[CHGNet 0.3.0 (machine-learned potential)] Ge1 Se1 Ti1 in P4/nmm, +1% strain applied along the [100] axis: atomic volume = 17.3 Å³ per atom
[MS1] Ca3SrTa2O9 in P-3m1: formation energy = -2.96 eV per atom
[DFT (LDA)] Zr4GaB in P4/mcc, on the lattice of Ta4GaB (remark: doubtful: the average over energy may be far from the value at the Fermi level itself, and can even change the other way): density of states within about 0.4 eV of the Fermi energy = 0.856 states/eV per atom
[DFT-PBEsol] Ca2BiSbO6 in R-3: formation energy = -2.16 eV per atom
[r2SCAN+D3(BJ)] Hf1 Sn1 Ta1 Te6 in P3m1: formation energy = -0.47 eV per atom
[DFT-PBEsol] Mg1 O3 Sn2 in Pmn2₁, (001) biaxial strain, ε = +2%: atomic volume = 18.9 Å³ per atom
[rVV10] C₈H₆Se₂ in P2₁/c, 1.5 GPa (remark: without LO-TO splitting): ω_max(Γ) = 3167 cm^-1
[DFT-HSE06] Al1 Cr1 Hf1 Ru1 in F4̄3m: maximum site-projected spin moment = 3.384 Bohr magnetons
[r2SCAN+rVV10] RuTeCl in P-1, P-1 order with 54% unlike pairs: density ρ = 6.409 g/cc, mean nearest-neighbor separation = 2.453 Å, a = 6.132 Å, unit-cell edge length b = 6.832 Å, unit-cell edge length c = 7.651 Å
[DFT-r2SCAN] Cs1 Mo1 O6 Te1 in P312: density of states within about 0.2 eV of the Fermi energy = 0.199 states/eV per atom
[DFT-PBEsol] KMnCl3 in Pm-3m, -3% biaxial strain in the (111) plane (remark: doubtful): directional harmonic mean hole mass ⟨1/m_h*⟩⁻¹ = 0.924 m_e
[PET-OMAD-S (machine-learned potential)] Ba2Na3Se2Te2 in I4/mmm: softest optical mode frequency at q = 0 (negative if unstable) = -115.4 cm^-1
[MACE-MPA-0 (machine-learned potential)] Ag6 Hf1 Mg3 Ti2 in Cmmm, +2% strain applied along the [100] axis (remark: doubtful: it relaxed to a cell whose proportions differ from the given one's by over 8%): strain energy per atom = 1.521 meV per atom, uniaxial normal stress (compression negative) = 1.331 GPa
[DFT-PBEsol] Al4CN2O in I-42m: atomic volume = 10.9 Å³ per atom
[DFT-HSE06] gurimite (barium orthovanadate), (0001) biaxial strain, ε = +2%: computed band-gap energy = 5.42 eV; vs measured: unstrained Ba3V2O8 (R-3m): band gap 3.57 eV (powder, UV-vis diffuse reflectance)
[DFT-HSE06] LaFeSe3 in Pnma, spins alternating (110) planes: total magnetic moment per atom = 0.00 μB/atom